DFT results

SrY2F8 (C2/m), -0.5% uniaxial strain along [001] / HSE06 / computed band gap 9.41 eV
HgAgPSe4 (Pc) / DD-RSH-CAM / computed band gap 1.99 eV
zircon-type VYO4, +1.5% shear deformation between [001] and [100] / HISS+SOC (remark: without LO-TO splitting) / highest zone-center phonon frequency 971 cm-1; vs measured: unstrained VYO4 (I41/amd): highest zone-centre phonon = 891 cm⁻¹ (powder, FT-Raman)
InMg2NaSe2S2 (Fmm2) / PBEsol / hole mass (harmonic mean over directions) 0.678 m_e / shear modulus (Hill average) 11.76 GPa / Young's modulus (Hill average) 32.28 GPa / highest zone-centre vibration of the computed cell 328.0 cm⁻¹ / energy of mixing from NaMg2InSe4 and NaMg2InS4 in the I-42m structure 3.320 meV/atom / Poisson's ratio (Hill average) 0.372
BiFePbSrO6 (F-43m), keeping the SrPbFeNbO6 lattice / HSE06 / largest spin moment on one atom 4.124 μB
NiRu2Y3 (P4/mmm) / r2SCAN / phonon-limited resistivity at 300 K 7.2 μΩ cm
Mo3PdSe8 (R-3) / PBEsol+SOC / net magnetic moment 0.30 μB/atom
CuPdRuNb (Pmmm) / TM / volume 14.2 Å³/atom